First-principles data

Zr4Cu3 [I4/mmm, tetragonal] was studied in MACE-MPA-0 (machine-learned potential), where its average volume per atom equals 18.4 Å3/atom.
Within PET-OMAD-S (machine-learned potential), CdCN2 (cadmium cyanamide) [I-42d, tetragonal] is found to have an average volume per atom of 16.6 Å3/atom. In experiments on CdCN2 (R-3m), the volume is 13.10 Å³/atom (diffraction).
Within LDA, MgRuIn2 [Cmcm, orthorhombic] is found to have a calculated band gap E_g of 0.00 eV.
IrRh2Ni2Al5 [R3m, rhombohedral] was studied in LDA, where its D(E) averaged from about 0.2 eV below to about 0.2 eV above E_F equals 0.433 states/eV per atom.